Calculated properties

Within GGA-PBEsol, ordered W0.75Mo0.25C [P-6m2] is found to have a volume per atom of 10.3 Å3/atom. Within HSE, IrPtPd2Ge4 [Pm] is found to have a volume per atom of 15.8 Å3/atom. Within r²SCAN, TiNiSi [P-62m] is found to have a volume per atom of 12.9 Å3/atom. Experiment gives TiNiSi (Pnma) a volume of 13.19 Å³/atom (diffraction). LiCuAg2Cl4 [I-42m] was studied in r²SCAN, where its volume per atom equals 22.8 Å3/atom. Ca2Cu3InSn4 [P-4m2] was studied in PET-OMat-S (machine-learned potential), where its volume per atom equals 23.1 Å3/atom. Within r2SCAN+SOC, Ra2Sn [Fm-3m] is found to have a volume per atom of 53.8 Å3/atom. Sn2Si4CGe5 [R3] was studied in GGA-PBEsol, where its volume per atom equals 21.0 Å3/atom. Within LAK, Cs2YbBr3Cl [Immm] is found to have a volume per atom of 38.8 Å3/atom.